RbLa2CuS6 (C2/m) by r2SCAN+rVV10 => V/N 25.0 Å³/atom
orthorhombic Cu$_{2}$MgO$_{3}$ (Pmmn, #59) by r2SCAN => V/N 10.0 Å³/atom [experiment: volume = 9.94 Å³/atom (diffraction)]
monoclinic Na$_{5}$AuBi$_{2}$ (C2/m, #12) by r2SCAN => V/N 30.4 Å³/atom
hexagonal LiYSn (P6$_{3}$/mmc, #194) by r2SCAN => V/N 23.3 Å³/atom
tetragonal Gd$_{2}$Ir$_{5}$Be$_{2}$Sn (P4/mbm, #127) by r2SCAN => V/N 15.6 Å³/atom
rhombohedral Cs$_{3}$AgTe$_{2}$ (R-3c, #167) by r2SCAN => V/N 53.6 Å³/atom
tetragonal CsRb$_{2}$(BF$_{4}$)F$_{2}$ (P-4m2, #115) by r2SCAN => V/N 21.8 Å³/atom
tetragonal Ta$_{5}$MoB$_{4}$ (P4/m, #83) by PBE => V/N 12.5 Å³/atom
triclinic Fe$_{2}$Ga$_{2}$TiN$_{5}$ (P1, #1) by r2SCAN => V/N 11.6 Å³/atom
monoclinic Au$_{2}$IBr (C2/m, #12) by r2SCAN+rVV10 => V/N 30.1 Å³/atom
olivine-type lithium cobalt arsenate by r2SCAN+U => V/N 10.9 Å³/atom
low-temperature covellite (CuS) by r2SCAN => V/N 16.8 Å³/atom [experiment: volume = 16.71 Å³/atom (8 K, diffraction)]
orthorhombic LaGdC$_{4}$ (Cmmm, #65) by r2SCAN => V/N 15.9 Å³/atom
orthorhombic GdCrAlB$_{6}$ (Imm2, #44) by PBE => V/N 9.5 Å³/atom
tetragonal BaPtSi (I4$_{1}$md, #109) by PBE => V/N 25.2 Å³/atom
PdWF8 (Cmcm) by r2SCAN+U+rVV10 => V/N 15.0 Å³/atom
monoclinic Ni$_{4}$BeAs (P2$_{1}$/m, #11) by PBE => V/N 11.0 Å³/atom
SrH2 (Fm-3m) by r2SCAN => V/N 16.8 Å³/atom [experiment: SrH2 (Pnma): volume = 14.93 Å³/atom (293 K, diffraction)]
KMnO2 (C2/m, no. 12) by r2SCAN+U => V/N 13.1 Å³/atom
monoclinic K$_{2}$CoO$_{3}$ (C2/m, #12) by r2SCAN+U => V/N 17.0 Å³/atom
RbLi2YF6 (Pmma, no. 51) by r2SCAN => V/N 13.4 Å³/atom
rhombohedral Fe$_{4}$Co$_{3}$Al (R-3m, #166) by PBE => V/N 11.5 Å³/atom
trigonal PrMg$_{3}$Bi$_{4}$ (P-3m1, #164) by r2SCAN => V/N 30.6 Å³/atom
orthorhombic YF$_{3}$ (Pnma, #62) by r2SCAN => V/N 12.0 Å³/atom [experiment: volume = 11.95 Å³/atom (diffraction)]
Sr5In3 (I4/mcm) by r2SCAN => V/N 39.8 Å³/atom [experiment: volume = 39.25 Å³/atom (diffraction)]
Pt2Mo-type VNi$_{2}$ by PBE => V/N 11.5 Å³/atom [experiment: volume = 11.57 Å³/atom (diffraction)]
rhombohedral Ta$_{3}$WMoC$_{4}$ (R3m, #160), NM calculation by r2SCAN => V/N 11.6 Å³/atom
rhombohedral Gd$_{3}$Al$_{2}$C$_{2}$N$_{2}$ (R-3m, #166) by r2SCAN => V/N 14.1 Å³/atom
tetragonal (CNCl)$_{4}$(CCl$_{4}$) (P-4, #81) by r2SCAN+D4 => V/N 22.8 Å³/atom
monoclinic ReTcCl$_{8}$ (Pc, #7) by r2SCAN+rVV10 => V/N 23.6 Å³/atom
Ti6BeGa2 (P-62m) by r2SCAN => V/N 15.8 Å³/atom
tetragonal Pr$_{2}$ScNbAs$_{2}$ (P-4m2, #115) by r2SCAN => V/N 23.3 Å³/atom